Calculated properties

MgHg2S3 [Imm2] was studied in HSE, where its theoretical band gap equals 1.5 eV.

K₈Bi₃Ta₅O₂₄ [R3̄m, rhombohedral] was studied in G0W0 with spin-orbit coupling, where its theoretical band gap equals 3.2 eV.

SbO₂ [Pna2₁, orthorhombic] was studied in HSE, where its theoretical band gap equals 3.3 eV. Experimentally, it has a band gap of 3.26 eV (powder, UV-vis absorption at room temperature).

Within r²SCAN, Ba₂CuReN₄ [P2₁/m, monoclinic] is found to have a theoretical band gap of 1.2 eV.